DFT results

GeP, sheet | GGA-PBE | valence band maximum below the vacuum level 5.88 eV
chalcopyrite BeSiAs2, (110) slab, t_film = 11.3 Å | LAK | valence band maximum below the vacuum level 5.50 eV
RbKS3 (Cmc21), (100) slab, t_film = 14.7 Å | HSE06@PBE | valence band maximum below the vacuum level 5.28 eV
KSnAs (P63mc), (10-10) slab, t_film = 7.1 Å | GGA-PBEsol | valence band maximum below the vacuum level 3.22 eV
PbGeSSe (Pmn21), (010) slab, t_film = 11.5 Å | GGA-PBEsol | valence band maximum below the vacuum level 3.62 eV
AgAlTe2 (I-42d), (110) surface, 6.6 Å film | DFT-LDA | valence band maximum below the vacuum level 5.58 eV
In3Ga3S2Se4 (Cm), nanosheet, 2-layer | PBE+D3(BJ) (remark: doubtful) | valence band maximum below the vacuum level 5.44 eV
GaAlN2 (P3m1), (11-20) surface, 6.3 Å film | GGA-PBE | valence band maximum below the vacuum level 5.85 eV
Ga6Se5S, nanosheet | HSE06@PBE (remark: doubtful) | valence band maximum below the vacuum level 6.02 eV
Ga2CO (R3m), (11-20) slab, t_film = 6.6 Å | GGA-PBEsol | valence band maximum below the vacuum level 5.21 eV
B3 AlP, (110) slab, t_film = 7.7 Å | GGA-PBE | valence band maximum below the vacuum level 5.78 eV
GeSi2N4 (P21/m), (010) slab, t_film = 4.4 Å | HSE06@PBE | valence band maximum below the vacuum level 6.77 eV
Cd3S2Se (P3m1), (11-20) surface, 4.3 Å film | GGA-PBE | valence band maximum below the vacuum level 5.93 eV
TlSe (I4/mcm), (101) surface, 10.3 Å film | LAK | valence band maximum below the vacuum level 5.20 eV
SrFI, nanosheet | PBE+D3(BJ) | valence band maximum below the vacuum level 6.71 eV
GeSiO4 (Cmmm), (010) surface, 12.3 Å film | HSE | valence band maximum below the vacuum level 8.97 eV
MoSeTe (R3m), sheet, 3 layers | PBE+rVV10L (remark: doubtful) | valence band maximum below the vacuum level 5.38 eV
ordered GeS0.5Se0.5 (P21/m), nanosheet, 2-layer | HSE06@PBE | valence band maximum below the vacuum level 5.02 eV [experimental value: GeS0.5Se0.5 (alloy, Pnma): ionisation energy 5.6 eV (XPS)]
Hg2AsI (R3m), (11-20) surface, 4.5 Å film | GGA-PBE | valence band maximum below the vacuum level 5.41 eV
BaAgAs (P63/mmc), (11-20) slab, t_film = 4.6 Å | GGA-PBEsol | valence band maximum below the vacuum level 3.45 eV
ordered In0.5Ga0.5P (Pmn21), (100) slab, t_film = 6.0 Å | HSE06@PBE | valence band maximum below the vacuum level 5.72 eV
MoTe2, nanosheet | PW91 | valence band maximum below the vacuum level 4.92 eV
rutile GeO2 (P42/mnm), (100) slab, t_film = 11.2 Å | HSE06@PBE | valence band maximum below the vacuum level 9.71 eV
AlAs, (110) slab, t_film = 22.3 Å | PBEsol+D3(BJ)-ATM | valence band maximum below the vacuum level 5.36 eV [experimental value: AlAs (F-43m): ionisation energy 6 eV]
ordered Hg0.5Zn0.5Te (P3m1), (11-20) slab, t_film = 8.9 Å | HSE | valence band maximum below the vacuum level 5.67 eV
ZnSb2O6 (P42/mnm), (001) slab, t_film = 9.3 Å | PBE+D3(BJ) | valence band maximum below the vacuum level 7.09 eV
Bi2Te3 (R-3m), sheet, 3 layers | HSE03 | valence band maximum below the vacuum level 5.09 eV [experimental value: Bi2Te3 (R-3m): ionisation energy 5.3 eV (photoemission threshold)]
diamond-cubic Ge (Fd-3m), (001) surface, 7.1 Å film, hydrogen-capped | MS2 | valence band maximum below the vacuum level 5.18 eV
ordered InP0.5Sb0.5 (P3m1), (11-20) slab, t_film = 8.9 Å | r²SCAN | valence band maximum below the vacuum level 5.16 eV
Mo3S4Se2 (Cm), nanosheet, 2-layer | PBE+D3(BJ) (remark: doubtful) | valence band maximum below the vacuum level 4.74 eV
low cristobalite (SiO2), (001) slab, t_film = 5.3 Å | GGA-PBE | valence band maximum below the vacuum level 7.95 eV [experimental value: SiO2 (amorphous): ionisation energy 9.4 eV]
LiGaTe2, film with its surfaces parallel to the (11-20) planes, ~11 Å thick, indexed on the ordered crystal's axes, outermost Te replaced by Se | vdW-DF-C09 | valence band maximum below the vacuum level 5.11 eV